Computed values

Crystal & Space group & Case & measured & Theory & Remark & Result \\
\hline
barite-type SrSO$_{4}$ & - & - & - & vdW-DF3-opt2 & - & calculated band gap 6.1 eV \\
Na$_{2}$Ga$_{2}$GeS$_{6}$ & Fdd2 & - & volume = 23.31 Å³/atom (293 K, diffraction) & r2SCAN0 & - & cell volume per atom 24 A^3/atom \\
rhombohedral LaAlO$_{3}$ & R$\bar{3}$c & - & C11 = 337 GPa (Brillouin scattering and ultrasound), C12 = 151 GPa (Brillouin scattering and ultrasound), C13 = 93 GPa (Brillouin scattering and ultrasound) & rev-vdW-DF2 & - & aggregate shear modulus 97.5 GPa; Young's modulus of a randomly oriented polycrystal 250 GPa; orientation-averaged Poisson's ratio 0.281; C$_{11}$ 328 GPa; C$_{12}$ 139 GPa; C$_{13}$ 99.4 GPa \\
skutterudite CeRu4Sb12 & - & - & bulk modulus = 96.6 GPa (filled skutterudite, single crystal, 4.2 K, ultrasonic phase comparison) & PBE & - & B$_{0}$ 95 GPa \\
infinite-layer LaNiO$_{2}$ & - & - & - & r2SCAN+U & in its own antiferromagnetic order & magnetic moment per atom 0.0 μB per atom \\
zinc-blende BeSe & F-43m & - & a = 5.14 Å (cF8) & RPBE & - & lattice parameter a 5.223 Å \\
Heusler Pd$_{2}$ZrAl & - & - & a = 6.39 Å (L2_1, polycrystal, powder XRD Rietveld) & PBE0 & - & lattice parameter a 6.419 Å \\
bcc Ta & - & - & a = 3.3 Å (cubic) & vdW-DF3-opt2 & - & lattice parameter a 3.294 Å \\
spinel ZnCr$_{2}$O$_{4}$ & - & - & - & PBE+U & - & ε$_{s}$ 10 \\
rock-salt SnTe & Fm-3m & on the r2SCAN+rVV10 structure & band gap = 0.3 eV (rock-salt, 0 K, direct) & HSE06 & - & calculated band gap 0.2 eV \\
gamma-Ge3N4 & Fd-3m & on the r2SCAN structure & - & G₀W₀@r2SCAN & - & calculated band gap 3.6 eV \\
rock-salt CoO & - & - & ordered moment = 3.8 μB (NaCl type, for Co, extrapolated to 0 K) & LDA & - & spin magnetic moment μ$_{S}$ on the cobalt atom 2.15 μ_B \\